We ran r2SCAN on Ni3Ga3Ge4 [Im-3m] (spin polarization neglected) and found that its atomic volume is 14.9 A^3/atom. When NiVO(OH)4·H2O [P1] is calculated with PBEsol, the calculated bandgap energy is 0.30 eV. We ran HSE06 on BaWSiN4 [I-4] and found that its E_form is -0.95 eV per atom. We ran a calculation of Ce³⁺'s light (PBEsol ΔSCF and a learned potential's force constants) on vaterite LuBO3 [C2/c] and found that its linewidth of each of the two Ce(III) emission sub-bands at room temperature is 169 meV. When K2Au3 [R-3m] is calculated with r2SCAN, the calculated density is 8.13 g/cm3, the cohesive energy per atom is 2.74 eV per atom and the D(EF) is 0.30 per eV per atom. We ran r2SCAN+U on cubic strontium manganese trioxide and found that its atomic volume is 11.0 A^3/atom. Experimentally, SrMnO3 (P63/mmc) has a volume of 11.64 Å³/atom (diffraction). When YGeSi [Cmcm] is calculated with r2SCAN+rVV10, the net magnetic moment μ is 0.00 μB/atom. When Nd2CrN3 [Immm] is calculated with PBE, the E_form is -1.03 eV per atom. We ran r2SCAN+U on CoMn2OsO6 [P1] and found that its highest magnetic moment on any atom is 3.96 μB, its μ_0M_s is 0.11 T and its energy gain of the FM state over the most stable alternative spin configuration is -11 meV per magnetic atom. When MnCoSi4 [P4/mmm] is calculated with r2SCAN, the compression modulus is 192 GPa. We ran HSE06 on Cd2Ta2O7 [Fd-3m] and found that its calculated bandgap energy is 3.65 eV. Measurements on it find a band gap of 3.35 eV. When AuUTe [Pnma] is calculated with r2SCAN, the calculated density is 11.34 g/cm3, the energy relative to the most stable decomposition products is 57 meV per atom, the cohesive energy per atom is 4.50 eV per atom and the D(EF) is 0.15 per eV per atom. We ran r2SCAN+U+rVV10 on Fe2OF4·4H2O [C2/m] and found that its atomic volume is 8.5 A^3/atom. When Sm(SeO3)Cl [Pnma] is calculated with r2SCAN+rVV10, the calculated density is 4.55 g/cm3 and the energy relative to the most stable decomposition products is -17 meV per atom. We ran PBE0 on barium tungsten oxide (BaWO4) [P21] and found that its E_form is -2.60 eV per atom. In the lab, BaWO4 (I41/a) shows a formation enthalpy of -407.7 kcal/mol (298 K). We ran r2SCAN+U on elpasolite Cs2KFeF6 and found that its E_form is -2.98 eV per atom. We ran r2SCAN+U on Li2FeO3 [C2/c] and found that its highest magnetic moment on any atom is 3.41 μB, its μ_0M_s is 0.00 T and its energy gain of the FM state over the most stable alternative spin configuration is -14.5 meV per magnetic atom. When Li7Pr2C [P2/m] is calculated with PBEsol, the ΔE(f → empty bands) in the Hubbard-I limit is 3.1 eV. When Sc2RuSi2 [C2/m] is calculated with PBE, the net magnetic moment μ is 0.00 μB/atom. We ran r2SCAN+U on FeMoO4 [Cmmm] and found that its atomic volume is 10.8 A^3/atom. When Ba2CoTaO6 [C2/m] is calculated with r2SCAN+U, the calculated bandgap energy is 1.47 eV. We ran r2SCAN on Li2MnO2 [Immm] and found that its energy gain of the FM state over the most stable alternative spin configuration is -65 meV per magnetic atom. When V4Si2O11 [P1] is calculated with PBE+U (remark: the magnetic order is undecided), the highest magnetic moment on any atom is 1.45 μB, the μ_0M_s is 0.00 T and the energy gain of the FM state over the most stable alternative spin configuration is -20 meV per magnetic atom. When Zn2Pt3O8 [R3m] is calculated with r2SCAN, the atomic volume is 12.4 A^3/atom.